formula  symmetry  case  method  remark  electronic permittivity  experiment
beryllonite (NaBePO4)  P21/c  -  RPBE  -  2.47  -
lawrencite (iron(II) chloride)  No. 166  r2SCAN+U+rVV10 relaxed structure  r²SCAN+U+rVV10 with independent particles and r²SCAN+U+rVV10's gap  -  3.70  -
cubic double perovskite strontium aluminum niobate  -  after r2SCAN+rVV10 structural relaxation  r²SCAN  -  4.24  -
scheelite-type lead(II) molybdate  -  -  B3LYP  -  4.39  -
spinel MnFe2O4  Fd-3m  -  HSEsol  -  5.52  -
bismuth oxyselenide  No. 139  -  revPBE+D3  -  12.5  electronic permittivity = 13.3 (single crystal, in the basal plane, infrared reflectivity fit)
rock-salt calcium monoselenide  -  -  GGA-PBE  -  5.62  electronic permittivity = 5.1 (rock-salt)
La2Ti2O7  P21  on the r2SCAN structure  r²SCAN with independent particles and HSE06's gap  -  4.75  -
chalcopyrite copper indium ditelluride  -  after r2SCAN+rVV10 structural relaxation  r²SCAN+rVV10 with independent particles and HSE06's gap  -  10.3  electronic permittivity = 9.2 (chalcopyrite)
disodium molybdate  No. 227  -  PBE0  -  2.70  -
alpha-Bi₂O₂(SeO₃)  -  -  BLYP  -  4.71  -
scheelite-type strontium tungsten oxide  -  -  HSE06+D3  -  3.26  -
NaV₂O₅  No. 59  r2SCAN+D3 geometry  PBEsol+U  on the structure from r²SCAN+D3  8.55  electronic permittivity = 3.9 (single crystal, along c, 300 K, oscillator fit to infrared reflectivity)
scheelite-type barium molybdate(VI)  -  -  HSE06+D3  -  3.28  -
BaSm₂ZnO₅  No. 62  -  r²SCAN+D3  -  4.32  -
zinc-blende CdTe  F-43m  on the r2SCAN+D4 structure  r²SCAN  -  7.50  electronic permittivity = 7.2 (cubic)